DFT results

(110)-oriented Ge1 Mo1 Si1 surface in #107, 9.3 Å thick film / DFT-PBE / mean nearest-neighbour distance 2.571 angstrom / vertical distance between the film's topmost and bottommost nuclei 7.176 angstrom / shortest interatomic distance 2.521 angstrom
(11-20)-oriented α-NaFeO2-type potassium bismuth sulfide surface, 8.3 Å thick film / DFT-r2SCAN / computed E_g 2.38 eV; vs measured: KBiS2 (R-3m): optical gap = 1.55 eV (at room temperature, by diffuse reflectance, on a powder)
NiS in P42/mmc, neutral H interstitial, 32-atom cell / RPBE / computed highest occupied to lowest unoccupied eigenvalue gap 0.000 eV
ordered Mg0.5Zn0.5Ge2O5 in #38 / DFT-PBE / transverse sound velocity v_t of the polycrystalline aggregate 3.638 km s⁻¹ / Θ_D (elastic) 543.6 K
Cu4 Na1 O1 S3 in #156 / WC (remark: doubtful: it includes the strain energy of another functional's geometry) / formation energy -0.39 eV atom⁻¹
Hf1 N3 V1 Zr1 in #156, fluorine substituting for nitrogen (next to 3 V and 3 Zr), 16.7% F substitution / HSEsol / cell spin magnetic moment 5.782 μB / largest local magnetic moment (spin contribution) 2.020 μB
(311)-oriented fcc copper surface, 14.0 Å thick film / DFT-PBE / DOS within ~0.2 eV of E_F 0.286 states/eV per atom
(001)-oriented Hf2 Mg1 O5 surface in #63, 10.4 Å thick film / DFT-PBEsol / electron affinity χ 1.80 eV
As2 Ga3 N1 in #119 / MACE-MPA-0 (machine-learned potential) / formation energy -0.18 eV atom⁻¹
ordered Cd0.2Hg0.8S0.2Te0.8 in #8 / DFT-PBEsol / formation energy -0.18 eV atom⁻¹
(100)-oriented zirconium dioxide surface in #137, 10.8 Å thick film / DFT-PBE (remark: doubtful: the cells may differ in a second way, such as a distortion that only some of them made, so their differences needn't come from the stated change) / valence band maximum below the vacuum level 5.97 eV
(100)-oriented Al1 Cu1 H4 surface in #65, 11.8 Å thick film / DFT-PBE / surface formation energy 0.87 J/m²